First-principles data

triclinic NaCuI3O9 in #2
functional: r2SCAN
volume per atom: 14.9 Å^3/atom

triclinic C19H25NO8 in #1
functional: r2SCAN+rVV10
volume per atom: 8.9 Å^3/atom

orthorhombic InCuNi14 in #38
functional: r2SCAN
volume per atom: 11.2 Å^3/atom

Rb2Te in P63/mmc
functional: r2SCAN+rVV10
volume per atom: 41.3 Å^3/atom

tetragonal Fe9LaSi4 in #140
functional: r2SCAN
volume per atom: 13.5 Å^3/atom

orthorhombic (NH4)2FeCl5·H2O in #62
functional: r2SCAN+U+rVV10
volume per atom: 11.9 Å^3/atom
observed: volume = 12.57 Å³/atom (diffraction)

orthorhombic Cu2MgSr6 in #71
functional: r2SCAN
volume per atom: 38.3 Å^3/atom

Nb4AlC2As in P-6m2
functional: r2SCAN
volume per atom: 14.5 Å^3/atom

tetragonal Fe2Cu2Ba3O5Se2 in #139
functional: r2SCAN
volume per atom: 16.5 Å^3/atom

monoclinic AcPm2Rb3Te6 in #12
functional: r2SCAN+rVV10
volume per atom: 39.9 Å^3/atom

SrAuSn3 in Cmmm
functional: r2SCAN
volume per atom: 28.2 Å^3/atom

Y2CuGeBi in P63/mmc
functional: r2SCAN
volume per atom: 23.8 Å^3/atom

triclinic RuZnLaBaO6 in #1
functional: r2SCAN
volume per atom: 12.8 Å^3/atom

triclinic Ti3K2Cl9 in #2
functional: r2SCAN+U+rVV10
volume per atom: 25.6 Å^3/atom

Cs4RbTlBi2 in P-6m2
functional: r2SCAN+rVV10
volume per atom: 50.3 Å^3/atom

monoclinic NiTa2Se4S2 in #12
functional: r2SCAN+rVV10
volume per atom: 20.7 Å^3/atom

Sr2IrN in I-42d
functional: r2SCAN+rVV10
volume per atom: 26.5 Å^3/atom

monoclinic Pu4Sb2AsN2 in #12
functional: r2SCAN
volume per atom: 23.1 Å^3/atom

tetragonal RuCoSi in #129
functional: r2SCAN
volume per atom: 12.2 Å^3/atom

Sr2FePuO6 in P21/c
functional: r2SCAN+U
volume per atom: 13.6 Å^3/atom

triclinic Eu2GeRuO8 in #1
functional: r2SCAN
volume per atom: 12.6 Å^3/atom

tetragonal Al9Ir2La in #141
functional: r2SCAN
volume per atom: 16.7 Å^3/atom

triclinic C12H14O2 in #2
functional: r2SCAN+rVV10
volume per atom: 8.5 Å^3/atom

UNiB4 in I4/mmm
functional: r2SCAN
volume per atom: 10.0 Å^3/atom